Calculated properties

| crystal | symmetry | method | result | experiment |
|---|---|---|---|---|
| K3MnSe4 | I-43m | r2SCAN | volumetric mass density 3.27 g cm⁻³; energy relative to competing phases 134 meV per atom; cohesive energy of the solid 2.98 eV per atom | - |
| Rh2MnSi | Pmma | r2SCAN | formation enthalpy -0.70 eV per atom | - |
| SbSBr | Pnma | PBE | calculated Eg^dir 1.69 eV | band gap 2.2 eV |
| palladium antimonide Pd3Sb | P63/m | r2SCAN | magnetic moment 0.00 μB per atom | - |
| mercury gallium selenide Hg3Ga4Se9 | P1 | r2SCAN+rVV10 | formation enthalpy -0.54 eV per atom | - |
| barium beryllium iodide BaBeI4 | P4/nbm | r2SCAN | electronic contribution to the dielectric constant from r2SCAN 3.72 | - |
| silver aluminum sulfide AgAlS2 | P3m1 | r2SCAN | magnetic moment 0.00 μB per atom | - |
| SrCoI4 | I41/a | r2SCAN+U+rVV10 | calculated E_gap 2.22 eV | - |
| RbFe(SO4)2 | P-3 | r2SCAN+U | calculated Eg^dir 2.60 eV | - |
| Si2ON2 | Pnma | r2SCAN | V/N 12.6 Å³/atom | Si2ON2 (Cmc21): volume 11.70 Å³/atom (diffraction) |
| Rb5S2Cl | P212121 | r2SCAN+rVV10 | calculated E_gap 2.40 eV | - |
| BeAl2GeO6 | P21 | r2SCAN | formation enthalpy -2.80 eV per atom | - |